Computed values

B1 cesium fluoride
functional: r2SCAN
lattice parameter along the a axis: 6.014 Å
ρ_calc: 4.638 g cm⁻³
nearest-neighbor distance averaged over all atoms: 3.007 Å
distance from fluorine to the closest atom in its first coordination shell: 3.007 Å
longest F–neighbour distance in the first coordination sphere: 3.007 Å
experiment: a = 6.014 Å (NaCl structure, 298 K), density = 4.6 g/cm³

ScNi (Pm3̄m, cubic), under 4 GPa
functional: PBEsol
lattice parameter along the a axis: 3.092 Å
ρ_calc: 5.822 g cm⁻³
nearest-neighbor distance averaged over all atoms: 2.678 Å
distance from nickel to the closest atom in its first coordination shell: 2.678 Å
longest Ni–neighbour distance in the first coordination sphere: 2.678 Å
relative volume variation: -3.065 %
experiment: ScNi (CsCl type, Pm-3m) at ambient pressure: a = 3.171 Å

GaAlP2 (P-4m2), +3.6% biaxial strain in the (110) plane
functional: PBEsol
lattice parameter along the a axis: 3.859 Å
cell length c: 5.643 Å
ρ_calc: 3.143 g cm⁻³
nearest-neighbor distance averaged over all atoms: 2.390 Å
distance from phosphorus to the closest atom in its first coordination shell: 2.389 Å
longest P–neighbour distance in the first coordination sphere: 2.391 Å

YAlN₂ (P3m1, trigonal), under 6 GPa
functional: PBEsol
lattice parameter along the a axis: 3.408 Å
cell length c: 5.381 Å
ρ_calc: 4.416 g cm⁻³
nearest-neighbor distance averaged over all atoms: 1.955 Å
distance from nitrogen to the closest atom in its first coordination shell: 1.840 Å
longest N–neighbour distance in the first coordination sphere: 2.022 Å

BaMg₂Si₂ (I4/mmm, tetragonal)
functional: PBEsol
lattice parameter along the a axis: 4.606 Å
cell length c: 10.95 Å
ρ_calc: 3.463 g cm⁻³
nearest-neighbor distance averaged over all atoms: 2.774 Å
experiment: a = 4.65, c = 11.09 Å (diffraction)

rock-salt YSb (Fm-3m)
functional: PBEsol
lattice parameter along the a axis: 6.116 Å
ρ_calc: 6.116 g cm⁻³
nearest-neighbor distance averaged over all atoms: 3.058 Å
experiment: a = 6.163 Å (rock salt, powder XRD refinement), density = 5.97 g/cm³ (298 K)

antifluorite potassium sulfide
functional: PBEsol
lattice parameter along the a axis: 7.310 Å
ρ_calc: 1.875 g cm⁻³
nearest-neighbor distance averaged over all atoms: 3.165 Å
mean bond length at the S site for 8-fold coordination: 3.165 Å
experiment: a = 7.393 Å (C1), density = 1.8 g/cm³ (fluorite, X-ray)

LiC (Immm, orthorhombic)
functional: PBEsol
lattice parameter along the a axis: 3.572 Å
length of lattice vector b: 4.806 Å
cell length c: 5.303 Å
ρ_calc: 1.383 g cm⁻³
nearest-neighbor distance averaged over all atoms: 1.718 Å
distance from carbon to the closest atom in its first coordination shell: 1.259 Å
experiment: a = 3.652, b = 4.831, c = 5.434 Å (diffraction, on the paper's own axes), density = 1.3 g/cm³ (orthorhombic)